Computed values

* PbCdSe2(11-20) surface (R-3m), film thickness 6.2 Å: GGA-PBEsol ionization potential 4.65 eV
* cadmium antimonide (CdSb) (Pbca), (010) facet, film thickness 8.3 Å: GGA-PBEsol ionization potential 4.48 eV
* moganite (silica) (C2/c), (001) facet, film thickness 13.7 Å: TPSS ionization potential 6.77 eV [experimental value: SiO2 (amorphous): ionisation energy = 9.4 eV]
* MgZn2Te3 (Imm2), (100) surface, 4.4 Å film: GGA-PBEsol ionization potential 5.55 eV
* CuPt-ordered InGaSb2(11-20) surface, film thickness 9.1 Å: r²SCAN ionization potential 4.78 eV
* wurtzite boron phosphide(11-20) surface (P63mc), film thickness 4.8 Å: PBE+D4 ionization potential 5.88 eV
* silver oxide (Ag2O), (111)-oriented film, about 8 Å thick, with selenium in place of the outermost oxygen: SCAN ionization potential 5.38 eV
* WMoSe3Te (C2/m), two-dimensional structure, 2 ML: vdW-DF2 ionization potential 4.67 eV
* Cs2SnBrCl5(100) surface (I4mm), film thickness 7.4 Å: GGA-PBEsol ionization potential 7.01 eV
* ferroelectric sodium nitrite(010) surface, film thickness 13.7 Å: GGA-PBE ionization potential 6.28 eV
* rock-salt CsCl (Fm-3m), (001) surface, 3.5 Å film: GGA-PBEsol ionization potential 5.68 eV [experimental value: CsCl (Pm-3m): ionisation energy = 7.71 eV (photoelectric threshold)]
* α-germanium selenide (Pnma), two-dimensional structure, 1 ML: DFT-LDA ionization potential 4.80 eV [experimental value: GeSe (orthorhombic (GeS-type, Pnma)): ionisation energy = 5.47 eV (photoemission)]
* zinc blende aluminum phosphide(110) surface (F-43m), film thickness 7.8 Å: HSE06@PBE ionization potential 6.25 eV
* Cd2ZnSSe2(010) surface (Cm), film thickness 8.4 Å: HSE06@PBE ionization potential 6.47 eV
* Lu2YN3 (Immm), (010) surface, 7.2 Å film: HSE ionization potential 3.66 eV
* WMoSe4 (C2/m), two-dimensional structure, 2 ML: DFT-LDA ionization potential 5.26 eV